DFT results

In experiments on Ni3Fe (Pm-3m), the ordered moment is 2.75 μB (for Fe, neutron diffraction). At the WC level, L12 Ni3Fe (Pm-3m, no. 221) shows a density of states within about 0.2 eV of the Fermi energy of 0.753 states/eV per atom, an average Fermi velocity of 2.940 10⁵ m/s, an electron spin polarization in an energy window around E_F of -57.93 % and a largest local spin magnetic moment μ_spin of 2.871 μB.
According to LAK, B1 HfN (uniaxial ε_[111] = +2.4%, ε_⊥ = 0) has a density of states within about 0.2 eV of the Fermi energy of 0.306 states/eV per atom and an average Fermi velocity of 10.66 10⁵ m/s.
According to DFT (LDA), MgNb2Ir3 (P4/mmm, no. 123) has a density of states within about 0.2 eV of the Fermi energy of 0.809 states/eV per atom.
At the DFT-PBEsol level, Y4PAsBi2 (P2/m, no. 10) (lattice parameters set to Sc4PAsBi2 values) shows a density of states within about 0.2 eV of the Fermi energy of 0.245 states/eV per atom.
At the optB88-vdW level, Ba2ZrNbO6 (Fm-3m, no. 225) shows a density of states within about 0.2 eV of the Fermi energy of 0.224 states/eV per atom.
At the r2SCAN-L level, Mg2Y3Sn (P-3m1, no. 164) shows a density of states within about 0.2 eV of the Fermi energy of 0.647 states/eV per atom.
At the DFT-HSE06 level, LaY2NC2 (P-3m1) shows a density of states within about 0.2 eV of the Fermi energy of 0.803 states/eV per atom.
At the DFT-PBEsol level, HfFeNiSi2 (I-4m2) (-1.6% uniaxial strain along [001]) shows a density of states within about 0.2 eV of the Fermi energy of 0.603 states/eV per atom, a ΔE vs. the undeformed cell of 2.804 meV per atom and a uniaxial tensile stress (negative in compression) of -3.865 GPa.
At the DFT-HSE06 level, V6WPt (I4/mmm, no. 139) shows a density of states within about 0.2 eV of the Fermi energy of 0.418 states/eV per atom, a modulus of rigidity (Hill average) of 89.63 GPa, a polycrystalline Young's modulus (Hill) of 239.9 GPa, a c11 of 370.4 GPa, a c12 of 215.9 GPa and a c13 of 158.4 GPa.
According to DFT-r2SCAN, Zr2CrAu (Fm-3m, no. 225) (lattice parameters set to Zr2MoAu values) has a density of states within about 0.2 eV of the Fermi energy of 0.909 states/eV per atom, an average Fermi velocity of 3.463 10⁵ m/s, an electron spin polarization in an energy window around E_F of -16.79 % and a largest local spin magnetic moment μ_spin of 3.510 μB.
Experimentally, FePt (P4/mmm) has an ordered moment of 2.8 μB (for Fe, by neutron diffraction, on a bulk sample). According to DFT-HSE06, L10 FePt (P4/mmm, no. 123) has a density of states within about 0.2 eV of the Fermi energy of 0.414 states/eV per atom, an electron spin polarization in an energy window around E_F of -48.10 % and a largest local spin magnetic moment μ_spin of 3.494 μB.
At the rVV10 level, MnV2S6 (C2/m, no. 12) shows a density of states within about 0.2 eV of the Fermi energy of 0.394 states/eV per atom, an electron spin polarization in an energy window around E_F of -40.71 % and a largest local spin magnetic moment μ_spin of 1.768 μB.
At the DFT-PBEsol level, Hg4S2SeTe (Cm, no. 8) (lattice parameters set to Pb4S2SeTe values) shows a density of states within about 0.2 eV of the Fermi energy of 0.135 states/eV per atom.
Experiment gives W (Im-3m) a product of resistivity and mean free path of 10.1 10⁻¹⁶ Ω m² (film, by Fuchs' model, Fuchs-Sondheimer fit of resistivity against thickness). Experiment gives unstrained W (Im-3m) a plasma energy of 6.41 eV (Drude fit by eye to infrared optical constants), a plasma energy of 6.2 eV (295 K, Drude fit) and a plasma energy of 7 eV (infrared surface-wave interferometry). According to r2SCAN+rVV10, W (Im-3m) (-0.5% uniaxial strain along [111]) has a density of states within about 0.2 eV of the Fermi energy of 0.398 states/eV per atom, an average Fermi velocity of 8.739 10⁵ m/s, a directionally averaged bare plasma frequency of 7.710 eV, a Drude plasma frequency for light polarized in the basal plane of 7.696 eV, a ħω_p,c of 7.738 eV and a bulk resistivity × MFP, directional mean of 8.622 10⁻¹⁶ Ω m².
At the vdW-DF2 level, NbRuNiCu (Pmmm, no. 47) (remark: doubtful: the average over energy may be far from the value at the Fermi level itself, and can even change the other way) shows a density of states within about 0.2 eV of the Fermi energy of 0.363 states/eV per atom.
At the SCAN level, Ti3Te (Pm-3n) shows a density of states within about 0.2 eV of the Fermi energy of 1.440 states/eV per atom.
According to DFT-HSE06, In2AlNSb2 (I-4m2, no. 119) has a density of states within about 0.2 eV of the Fermi energy of 0.087 states/eV per atom.
At the DFT-PBEsol level, EuGe2 (I4/mmm) shows a density of states within about 0.2 eV of the Fermi energy of 1.599 states/eV per atom, an average Fermi velocity of 1.842 10⁵ m/s, an electron spin polarization in an energy window around E_F of 68.60 % and a largest local spin magnetic moment μ_spin of 6.626 μB.
At the DFT-r2SCAN level, Rh3Zn (P6_3/mmc, no. 194) shows a density of states within about 0.2 eV of the Fermi energy of 1.139 states/eV per atom.
At the DFT-PBEsol level, LaTiCu2Ga (I-4m2, no. 119) shows a density of states within about 0.2 eV of the Fermi energy of 0.845 states/eV per atom, a modulus of rigidity (Hill average) of 30.78 GPa, a polycrystalline Young's modulus (Hill) of 83.46 GPa, a c11 of 127.2 GPa, a c12 of 84.60 GPa and a c13 of 82.23 GPa.
According to PBEsol+SOC, γ-MoNi3 has a density of states within about 0.2 eV of the Fermi energy of 0.783 states/eV per atom.
According to DFT-HSE06, YRuIr (Imma) (+1.5% biaxial strain in the (001) plane) has a density of states within about 0.2 eV of the Fermi energy of 0.675 states/eV per atom, a ΔE vs. the undeformed cell of 5.105 meV per atom and a mean in-plane stress σ_∥ (positive = tensile) of 3.130 GPa.
At the optB86b-vdW level, Cd4Bi (P-3m1, no. 164) (lattice parameters set to In4Bi values) shows a density of states within about 0.2 eV of the Fermi energy of 0.459 states/eV per atom.
According to SOGGA, Sr3PdAs4 (Immm, no. 71) ((001) in-plane biaxial strain of +2.4%, no out-of-plane cell relaxation) has a density of states within about 0.2 eV of the Fermi energy of 0.307 states/eV per atom, a ΔE vs. the undeformed cell of 10.96 meV per atom and a mean in-plane stress σ_∥ (positive = tensile) of 2.712 GPa.
According to DFT (LDA), Ni3AgN (Pm-3m) (-1.5% biaxial strain in the (001) plane) has a density of states within about 0.2 eV of the Fermi energy of 0.991 states/eV per atom, a largest local spin magnetic moment μ_spin of 0.000 μB, a ΔE vs. the undeformed cell of 6.492 meV per atom and a mean in-plane stress σ_∥ (positive = tensile) of -6.773 GPa.
According to DFT-HSE06, Cu3SnTe4 (I-42m) has a density of states within about 0.2 eV of the Fermi energy of 0.365 states/eV per atom.
According to DFT-HSE06, MgYLu2O (P4/mmm) (on the lattice of MgYSc2O) has a density of states within about 0.2 eV of the Fermi energy of 0.384 states/eV per atom.
According to AM05, PtZn2 (I4/mmm, no. 139) (lattice parameters set to PtAu2 values) has a density of states within about 0.2 eV of the Fermi energy of 0.350 states/eV per atom.
At the PBEsol+D3(BJ) level, MgZn8 (I4/mmm) shows a density of states within about 0.2 eV of the Fermi energy of 0.267 states/eV per atom.
At the AM05 level, Sc4In2N (I4/mmm, no. 139) shows a density of states within about 0.2 eV of the Fermi energy of 0.726 states/eV per atom.
According to DFT-PBEsol, NiCuGa (Amm2, no. 38) has a density of states within about 0.2 eV of the Fermi energy of 0.380 states/eV per atom.
At the DFT-r2SCAN level, ZrNiCuIn (F-43m, no. 216) shows a density of states within about 0.2 eV of the Fermi energy of 0.411 states/eV per atom and an average Fermi velocity of 4.108 10⁵ m/s.